{"compound": "C5GeSi5Sn", "space_group": "P3, No. 143", "system": "aluminum substitutional on silicon (Al_Si) (site 1 of 3), 1 in 15", "method": "HSE06", "calculated widest DOS gap near the Fermi level E_F [eV]": 2.243, "calculated electronic gap between occupied and empty levels [eV]": 0.000}
{"compound": "MgMn2Rh3", "space_group": "P4/mmm", "method": "MACE-MPA-0 (machine-learned potential)", "formation energy per atom [eV/atom]": -0.3}
{"compound": "S4VZr", "space_group": "Pc, No. 7", "method": "PBEsol", "V/N [A^3/atom]": 18}
{"compound": "strontium metasilicate (SrSiO3)", "space_group": "R-3m, No. 166", "method": "HSE06", "V/N [A^3/atom]": 11, "experimental value": "SrSiO3 (C2/c): volume = 14.92 Å³/atom (293 K, diffraction)"}
{"compound": "Ti2NbCo6Pt3", "space_group": "Pm", "system": "Fe substituting for Pt (next to 8 Co, 2 Nb and 2 Ti), 1 in 6", "method": "r2SCAN", "electronic density of states near the Fermi level (within about 0.4 eV) [states/eV per atom]": 0.558, "electron spin polarization in an energy window around E_F [%]": -80.27, "cell spin magnetic moment [μ_B]": 11.04, "largest single-site spin moment (m_max) [μ_B]": 2.373}
{"compound": "AlGa4N3As2", "space_group": "P1", "method": "HSE06", "mean separation ⟨d⟩ between aluminum and its 2 closest neighbors [Å]": 1.903}
{"compound": "Ga2Mg6Sr", "space_group": "P4/mmm, No. 123", "system": "cadmium substitutional on magnesium (Cd_Mg) (site 1 of 3), 1 in 24", "method": "PBEsol+D3(BJ)", "electronic density of states near the Fermi level (within about 0.4 eV) [states/eV per atom]": 0.399}
{"compound": "NbPtRu2", "space_group": "P4/mmm, No. 123", "system": "molybdenum substitutional on niobium (Mo_Nb), 1 in 8", "method": "r2SCAN", "energy of substitution [eV]": 1.0}
{"compound": "TiW2Mn", "space_group": "P4/nmm", "method": "MACE-MPA-0 (machine-learned potential)", "C44 [GPa]": 74.41, "ν (Hill average)": 0.343}
{"compound": "NaSnF2Cl", "space_group": "P21/m", "system": "(010) surface, 9.9 Å film", "method": "HISS", "remark": "doubtful: it includes the strain energy of another functional's geometry", "surface energy per unit area [J/m²]": 0.2}
{"compound": "In2Ga2N3As", "space_group": "Cm", "system": "neutral In vacancy (next to 2 N), 32-atom cell", "method": "r2SCAN+SOC", "electronic density of states near the Fermi level (within about 0.4 eV) [states/eV per atom]": 0.069}
{"compound": "CaZnO2", "space_group": "P3121", "method": "rigid-ion Morse (force field)", "V/N [A^3/atom]": 14}
{"compound": "Ni3PdPt", "space_group": "C2/m, No. 12", "system": "neutral palladium antisite on the nickel site (Pd_Ni) (next to 10 Ni and 2 Pt), 30-atom cell", "method": "PBEsol", "electronic density of states near the Fermi level (within about 0.4 eV) [states/eV per atom]": 1.467, "electron spin polarization in an energy window around E_F [%]": -51.67, "cell spin magnetic moment [μ_B]": 16.26, "largest single-site spin moment (m_max) [μ_B]": 0.808}
{"compound": "PtRh2Sn", "space_group": "P4/mmm, No. 123", "system": "neutral platinum antisite on the rhodium site (Pt_Rh), 32-atom cell", "method": "r2SCAN", "average outward breathing displacement of the defect's nearest neighbours [Å]": 0.013, "maximum atomic displacement in the host lattice [Å]": 0.032}
{"compound": "OScTi", "space_group": "P4/nmm, No. 129", "method": "optB86b-vdW", "electronic density of states near the Fermi level (within about 0.4 eV) [states/eV per atom]": 0.850}
{"compound": "B2 RuTi", "system": "cadmium substitutional on titanium (Cd_Ti), 1 in 16", "method": "PBEsol", "electronic density of states near the Fermi level (within about 0.4 eV) [states/eV per atom]": 0.310}